BaAgInP2 (space group C2/m, no. 12), neutral In vacancy, 30 atoms per supercell / HSE / calculated max. energy gap near E_F: 0.612 eV / calculated energy of the lowest unoccupied state relative to the highest occupied state: 0.000 eV / total spin moment per cell: 1 μ_B / maximum atom-resolved spin moment: 0.203 μ_B
Sr2CrNbO6 (space group C2/m, no. 12), S incorporated on the O sublattice (5-fold site), sublattice concentration 1/18 / HSE (remark: not the ground state) / calculated max. energy gap near E_F: 3.113 eV / calculated energy of the lowest unoccupied state relative to the highest occupied state: 3.113 eV / total spin moment per cell: 9 μ_B / maximum atom-resolved spin moment: 2.575 μ_B; vs expt.: undoped Sr2CrNbO6 (Fm-3m): band gap = 2.36 eV (diffuse reflectance)
CsBeCuS2 (space group Cmme, no. 67) / HSE12s+SOC / calculated max. energy gap near E_F: 3.139 eV / calculated energy of the lowest unoccupied state relative to the highest occupied state: 3.139 eV
Na2CaP2O7 (space group P-1), Ge substituting for P (site 2 of 2), 1 in 8 / RS-DDH (remark: doubtful) / calculated max. energy gap near E_F: 4.885 eV
Ga7AsSb6 (space group Imm2), S substituting for Sb (site 3 of 3), 1 in 12 / HSE / calculated max. energy gap near E_F: 0.277 eV / calculated energy of the lowest unoccupied state relative to the highest occupied state: 0.000 eV
VP2O7 (space group P1, no. 1), N incorporated on the O sublattice (site 2 of 4), sublattice concentration 1/28 / DSH / calculated max. energy gap near E_F: 6.021 eV / calculated energy of the lowest unoccupied state relative to the highest occupied state: 6.021 eV / total spin moment per cell: 3 μ_B / maximum atom-resolved spin moment: 0.851 μ_B
GeSi13 (space group Imm2, no. 44) / M06-2X / calculated max. energy gap near E_F: 3.103 eV / calculated energy of the lowest unoccupied state relative to the highest occupied state: 3.103 eV
monoclinic Cu2SiS3 / DD-RSH-CAM / calculated max. energy gap near E_F: 2.954 eV / calculated energy of the lowest unoccupied state relative to the highest occupied state: 2.954 eV; vs expt.: band gap = 2.56 eV (powder)
Cs2Zn3S4 (space group Ibam), Al substituting for Zn (site 2 of 2), 1 in 12 / HSE / calculated max. energy gap near E_F: 3.804 eV / calculated energy of the lowest unoccupied state relative to the highest occupied state: 0.000 eV
ZrP2S6 (space group P42/m, no. 84), Pb incorporated on the P sublattice, sublattice concentration 1/8 / LDA / calculated max. energy gap near E_F: 0.607 eV / calculated energy of the lowest unoccupied state relative to the highest occupied state: 0.208 eV
ordered In0.125Al0.875P0.375As0.625 (space group Cm, no. 8) / HSE / calculated max. energy gap near E_F: 2.087 eV / calculated energy of the lowest unoccupied state relative to the highest occupied state: 2.087 eV
ZnCrPO5 (space group P-1, no. 2), Cu incorporated on the Zn sublattice, sublattice concentration 1/4 / HSE / calculated max. energy gap near E_F: 2.496 eV / calculated energy of the lowest unoccupied state relative to the highest occupied state: 2.496 eV / total spin moment per cell: 1 μ_B / maximum atom-resolved spin moment: 2.533 μ_B
Li3Ta3O8N (space group P-1), close pair / HSE / calculated max. energy gap near E_F: 3.191 eV / calculated energy of the lowest unoccupied state relative to the highest occupied state: 3.191 eV / energy of the pair relative to the two isolated defects: -2.274 eV
ordered Mg0.125Cd0.875Se0.375Te0.625 (space group Cm, no. 8), neutral Te vacancy (site 1 of 4), 32 atoms per supercell / r2SCAN0 / calculated max. energy gap near E_F: 2.533 eV / calculated energy of the lowest unoccupied state relative to the highest occupied state: 2.533 eV
CaHfV2O8 (space group I-4m2), neutral O vacancy (site 1 of 2), 36-atom cell / HSE (remark: doubtful: a hybrid seldom loses a moment, so this one has probably kept a false state from its start) / calculated max. energy gap near E_F: 2.075 eV / calculated energy of the lowest unoccupied state relative to the highest occupied state: 1.805 eV / total spin moment per cell: 0.000 μ_B / maximum atom-resolved spin moment: 0.065 μ_B
K2SnSeTe (space group P-1, no. 2), As incorporated on the Se sublattice, sublattice concentration 1/6 / DD-PBE0 (remark: doubtful: a hybrid seldom loses a moment, so this one has probably kept a false state from its start) / calculated max. energy gap near E_F: 1.112 eV / calculated energy of the lowest unoccupied state relative to the highest occupied state: 0.000 eV / total spin moment per cell: 0.000 μ_B / maximum atom-resolved spin moment: 0.000 μ_B
SrAgBiSe3 (space group P21/m) / GW (G0W0@r2SCAN) / calculated max. energy gap near E_F: 1.528 eV / calculated energy of the lowest unoccupied state relative to the highest occupied state: 1.528 eV
Y4S3O4 (space group Amm2), N substituting for O (site 2 of 3), 1 in 12 / CAM-B3LYP (remark: doubtful) / calculated max. energy gap near E_F: 3.049 eV
In3Al3PAs5 (space group R3) / PBE0 / calculated max. energy gap near E_F: 2.276 eV / calculated energy of the lowest unoccupied state relative to the highest occupied state: 2.276 eV
Mg2SiO4 (space group P-3m1), Ga substituting for Mg (site 1 of 2), 1 in 12 / vdW-DF-cx / calculated max. energy gap near E_F: 2.796 eV / calculated energy of the lowest unoccupied state relative to the highest occupied state: 0.316 eV; vs expt.: undoped Mg2SiO4 (forsterite, Pnma): band gap = 7.8 eV
Sr2AlNbO6 (space group Fm-3m, no. 225), Na incorporated on the Al sublattice, sublattice concentration 1/4 / DD-RSH-CAM (remark: doubtful) / calculated max. energy gap near E_F: 2.990 eV
Rb4AuICl2 (space group P2/m), O substituting for Cl (site 2 of 2), 1 in 8 / r2SCAN+D3(BJ)-ATM (remark: doubtful) / calculated max. energy gap near E_F: 1.843 eV
Sr3GeN3 (space group R-3, no. 148), P incorporated on the Ge sublattice, sublattice concentration 1/6 / GGA-PBEsol (remark: doubtful: the cell isn't fully relaxed) / calculated max. energy gap near E_F: 0.551 eV / calculated energy of the lowest unoccupied state relative to the highest occupied state: 0.000 eV
ordered Cd0.5Zn0.5Se0.5Te0.5 (space group Pmn21, no. 31) / HSE / calculated max. energy gap near E_F: 1.310 eV / calculated energy of the lowest unoccupied state relative to the highest occupied state: 1.310 eV